Calculated properties

Crystal & Space group & System & measured & Method & Remark & Result \\
\hline
LuVO4 & C2/c & In substituting for V, 1 in 4 & - & PBEsol & - & total magnetization of the cell 2 Bohr magnetons; maximum spin magnetic moment on a single atom 0.314 Bohr magnetons \\
4H-SiC & - & Ag$_{\mathrm{Si}}$ defect (site 1 of 2), 1-in-16 replacement & - & LDA & - & maximum spin magnetic moment on a single atom 0.158 Bohr magnetons \\
(100)-oriented SrMnNiGe$_2$ surface & I$\bar{4}$m2 & 4.1 Å thick film & - & HSE12s & - & magnetic moment 1.00 μB/atom \\
GaAl6P4As3 & R3m & neutral Al vacancy (site 3 of 6), 42-atom cell, from the pure elements & - & SevenNet-l3i5+D3(BJ) (machine-learned potential) & - & defect formation enthalpy ΔH$_f$ 3.78 eV \\
Sr$_5$O$_4$ & I4/m & - & - & SevenNet-0 (machine-learned potential) & - & VRH shear modulus G 31.69 GPa; aggregate Young's modulus Y (VRH) 79.86 GPa; c$_{11}$ 93.09 GPa; c$_{12}$ 34.39 GPa; c$_{13}$ 34.43 GPa; c$_{33}$ 107.7 GPa \\
Y$_2$Ni$_2$Te & P$\bar{6}$m2 & Ni$_{\mathrm{i}}^{0}$ defect, 35-atom supercell, referenced to the pure elements & - & GAM & doubtful: it includes the strain energy of another functional's geometry & defect formation enthalpy ΔH$_f$ 0.24 eV \\
Cu$_4$Ge$_2$Se$_5$S & P1 & - & - & PBEsol & - & ΔH$_{mix}$ relative to Cu$_2$GeSe$_3$ (Cc) and Cu$_2$GeS$_3$ (Cc) 9.908 meV/atom \\
La2Ni4GeP3 & P-4m2 & Sb substituting for Ge, 1 in 4 & - & HSE06 & - & average DOS within approximately ±0.4 eV of the Fermi level 0.379 states/eV per atom \\
SrMgPd4Sn2 & R-3m & (11-20) surface, 9.0 Å film & - & rev-vdW-DF2 & - & work function 4.02 eV \\
A15 Mo$_3$Ge & - & Li$_{\mathrm{Mo}}$ defect, 1-in-24 replacement & - & r²SCAN & - & substitution energy E$_{sub}$ 0.67 eV \\
MgMnSi & P4/nmm & (100) surface, 9.5 Å film & - & HSEsol & - & average DOS within approximately ±0.2 eV of the Fermi level 0.284 states/eV per atom; spin polarization ratio near the Fermi energy 7.26 % \\
(100)-oriented In$_3$Al$_2$P$_5$ surface & C2/m & 16.2 Å thick film & In3Al2P5 (alloy, P63mc): band gap = 2.23 eV (nanostructure, 300 K, photoluminescence) & SOGGA & - & calculated band gap 0.00 eV \\
HfCoSn & P$\bar{6}$2c & Sn$_{\mathrm{Co}}^{0}$ defect (10-fold site), 36-atom supercell, referenced to the pure elements & - & HSE06 & doubtful: it includes the strain energy of another functional's geometry & defect formation enthalpy ΔH$_f$ 1.35 eV \\
Sb$_3$As & R$\bar{3}$m & - & - & PBEsol & - & average volume per atom 27.9 Å³ per atom \\
SiO$_2$ & Ibam & Bi$_{\mathrm{Si}}$ defect (site 1 of 2), 1-in-12 replacement & - & PBEsol & - & total magnetization of the cell 1 Bohr magnetons; maximum spin magnetic moment on a single atom 0.226 Bohr magnetons \\
Y$_3$Ni$_8$Ag & Cm & V$_{\mathrm{Y}}^{0}$ defect (next to 1 Ag, 12 Ni and 3 Y), supercell of 36 atoms & - & PBEsol & doubtful: it relaxed to a cell whose proportions differ from the given one's by over 8% & average DOS within approximately ±0.4 eV of the Fermi level 0.931 states/eV per atom \\
monoclinic B$_{2}$C$_{8}$CuN$_{8}$ & #12 & - & - & PBEsol+D3 & - & calculated band gap 0.82 eV \\
Ti4IrCu & P4/mmm & - & - & PBEsol & - & c$_{33}$ 193.1 GPa; c$_{44}$ 101.7 GPa; polycrystalline Poisson's ratio ν (Hill average) 0.293; v$_L$ (polycrystal) 5.647 km s⁻¹; speed of sound (shear waves, polycrystal) 3.054 km s⁻¹; θ$_D$ from elastic constants 411.6 K \\
(10$\bar{1}$1)-oriented Mo$_2$Al surface & P$\bar{3}$m1 & 11.0 Å thick film & - & r²SCAN & - & work function 3.89 eV \\
(100)-oriented Zr$_4$Zn$_2$S surface & C2/m & 8.9 Å thick film & - & PBEsol & - & surface energy per unit area 1.93 J/m2 \\
Ba$_3$CaMg & Cmcm & - & - & PET-MAD-S 1.6 (machine-learned potential) & - & enthalpy of formation 0.02 eV/atom \\
Fr$_2$PtTe$_2$ & Immm & V$_{\mathrm{Pt}}^{0}$ defect, 35-atom supercell, referenced to the pure elements & - & LDA & doubtful: it includes the strain energy of another functional's geometry & defect formation enthalpy ΔH$_f$ 1.98 eV \\
Rb$_2$HfClBr$_5$ & I4mm & Br$_{\mathrm{Cl}}^{0}$ defect, 36-atom supercell, referenced to the pure elements & - & PBEsol & - & defect formation enthalpy ΔH$_f$ 0.39 eV \\
(001)-oriented LiTiSi$_2$O$_6$ surface & C2/c & 9.9 Å thick film & - & r²SCAN & - & surface energy per unit area 1.70 J/m2 \\